Task: estimate the SCAN result for the Ir_Pt defect in PtAl5 (I4/mcm, #140) (site fraction 1/4) (remark: doubtful: it includes the strain energy of another functional's geometry).
Answer: substitution energy 0.13 eV

Q: What does r2SCAN give for LiSb3O8 (P2_1/c, #14)?
A: The cell length a is 5.624 angstrom, the lattice constant b is 4.720 angstrom, the c-axis lattice parameter is 10.30 angstrom and the conventional-cell β is 96.44 degrees.
As measured, it has a = 5.602 Å (powder, X-ray diffraction, on the paper's own axes).